SmBiW₂O₉ (Pnma, no. 62) was studied in PBE+D3, where its cell parameter a equals 32.624 Å, its lattice constant b equals 5.694 Å and its c-axis length equals 3.998 Å. In the lab, it shows a = 32.38, b = 5.664, c = 3.996 Å (293 K, diffraction, on the paper's own axes).
Within DFT-HSE06, downeyite (selenium dioxide) is found to have an atomic volume of 16 Å³/atom. In experiments on SeO2 (P42/mbc), the volume is 14.75 Å³/atom (286 K, diffraction).
Within revPBE, SrMg3SiN4 (I41/a) is found to have a cell parameter a of 11.696 Å and a c-axis length of 13.727 Å. In the lab, it shows a = 11.495, c = 13.512 Å (293 K, diffraction).
greenockite (cadmium sulphide) was studied in DFT-PBEsol, where its atomic volume equals 25 Å³/atom. In the lab, CdS (P63mc) shows a volume of 25.12 Å³/atom (diffraction).
Within MS2, Ca(OH)2 (P-3m1) is found to have a cell parameter a of 3.595 Å and a c-axis length of 4.844 Å. When Ca(OH)2 (P-3m1) is measured, a = 3.584, c = 4.896 Å (CdI2 type).
gallium arsenide was studied in DFT-r2SCAN, where its isotropic shear modulus equals 47.7 GPa, its aggregate Young's modulus equals 117 GPa, its Poisson's ratio of a randomly oriented polycrystal equals 0.230, its C11 equals 117 GPa, its C12 equals 50.0 GPa and its C13 equals 50.0 GPa. In the lab, GaAs (F-43m) shows a shear modulus of 46.6 GPa, a Young's modulus of 118 GPa, a Poisson's ratio of 0.24, a C11 of 117.6 GPa (single crystal) and a C12 of 53.72 GPa (single crystal, 300 K).
inverse Heusler Fe2CoSi (F-43m) was studied in vdW-DF3-opt2, where its cell parameter a equals 5.567 Å. In experiments on Fe2CoSi (F-43m), a = 5.64 Å (polycrystal, 295 K, powder X-ray diffraction).
germanium was studied in RPBE (remark: the same as without the splitting, since it has no polar mode), where its highest Γ phonon frequency (with NAC) equals 267 cm^-1. As measured, it has a zone-centre LO phonon of 37.3 meV, or 300.8 cm⁻¹.
L12 TaRh₃ was studied in revTPSS, where its atomic volume equals 14 Å³/atom. Measurements on it find a volume of 14.38 Å³/atom (diffraction).
thallic oxide (Ia-3, no. 206) was studied in MS2, where its computed band gap equals 0.0 eV. Measurements on it find a band gap of 1.6 eV (avicennite).
chalcopyrite copper aluminum ditelluride was studied in PBE0, where its atomic volume equals 28 Å³/atom.
Within r2SCANh, rock-salt SrSe (Fm-3m) is found to have a high-frequency dielectric constant of 4.55. As measured, SrSe (Fm-3m) has an electronic permittivity of 4.8 (rock-salt).
dipotassium tungstate (C2/m, no. 12) (r2SCAN-optimized structure) was studied in diffusion Monte Carlo, where its energy required to separate the solid into free neutral atoms equals 5.25 eV/atom.
Within rVV10, Co3S4 (Fd-3m) (remark: in its own antiferromagnetic order) is found to have a magnetic moment per atom of 0.0 Bohr magnetons per atom.
MgAgAs-type ErPdSb was studied in DFT (LDA), where its atomic volume equals 22 Å³/atom.
Ba₄Ag₃Ge₂₀ (Pm-3n, no. 223) was studied in r2SCAN+D3, where its enthalpy of formation equals -0.3 eV/atom.
rock-salt lithium chloride (Fm-3m, no. 225) was studied in vdW-DF-cx, where its cell parameter a equals 5.101 Å. In the lab, it shows a = 5.14 Å (298 K).
bismuth telluroiodide (P3m1, no. 156) was studied in DFT-HSE06, where its computed band gap equals 1.8 eV. Experiment gives it an optical gap of 0.46 eV (light polarised E parallel to c, possibly direct transition).
K2Ca(CO3)2 (R-3m) was studied in DFT-r2SCAN, where its atomic volume equals 14 Å³/atom. In experiments on it, the volume is 13.76 Å³/atom (diffraction).
Ca₁₀Ge₁₆B₆O₅₁ (Pba2, no. 32) was studied in r2SCAN+rVV10, where its cell parameter a equals 15.069 Å, its lattice constant b equals 26.290 Å and its c-axis length equals 4.706 Å.
cubic perovskite thallium manganese chloride was studied in HSEsol, where its computed Eg (direct) equals 4.92 eV.
cotunnite (lead(II) chloride) was studied in DFT-HSE06, where its atomic volume equals 28 Å³/atom. Measurements on PbCl2 (Pnma) find a volume of 25.91 Å³/atom (diffraction).
CoGa3 (P42/mnm) was studied in DFT-r2SCAN, where its spin moment of cobalt equals 0.00 μB.
calcite-type vanadium borate was studied in DFT-PBE, where its magnetic moment per atom equals 0.4 Bohr magnetons per atom. Experimentally, it has a saturation moment per atom of 0.362 μB (single crystal, static magnetisation).
Within r2SCAN0, cerium tetraboride (P4/mbm, no. 127) is found to have an enthalpy of formation of -0.7 eV/atom.
aragonite calcium carbonate was studied in HSEsol, where its static dielectric constant ε0 equals 9. In experiments on CaCO3 (Pnma), the static permittivity is 8.67 (aragonite, at 1 MHz).
LBO (lithium triborate) (r2SCAN-optimized structure) was studied in r2SCAN's gap plus its shift to 300 K, by r2SCAN's harmonic phonons, and in part a learned potential's expansion of a structure that it relaxed and DFT didn't, where its computed band gap equals 6.0 eV. Experimentally, it has a band gap of 7.78 eV (298 K, direct).
Within SCAN, spinel zinc chromite (remark: in its own antiferromagnetic order) is found to have a magnetic moment per atom of 0.0 Bohr magnetons per atom.
W (Im-3m) was studied in PBE+D3, where its isotropic shear modulus equals 161 GPa, its aggregate Young's modulus equals 414 GPa, its Poisson's ratio of a randomly oriented polycrystal equals 0.285, its C11 equals 549 GPa, its C12 equals 208 GPa and its C13 equals 208 GPa. When it is measured, the shear modulus is 150 GPa (soft), the Young's modulus is 411 GPa (fiber), the Poisson's ratio is 0.27 (polycrystal, 298 K), the C11 is 517 GPa (single crystal, 298 K) and the C12 is 204.53 GPa (bcc, single crystal, 300 K).
Tl2Te (C2/c) was studied in r2SCANh, where its computed Eg (direct) equals 1.24 eV.
alpha-bismuth triborate was studied in MS2, where its atomic volume equals 11 Å³/atom. In experiments on it, the volume is 11.13 Å³/atom (diffraction).
delta-aluminium oxyhydroxide (Pmn2₁, no. 31) was studied in rVV10, where its isotropic shear modulus equals 127 GPa, its aggregate Young's modulus equals 299 GPa, its Poisson's ratio of a randomly oriented polycrystal equals 0.177, its C11 equals 392 GPa, its C12 equals 70.9 GPa and its C13 equals 99.7 GPa. In experiments on it, the shear modulus is 145.2 GPa (single crystal, Brillouin scattering).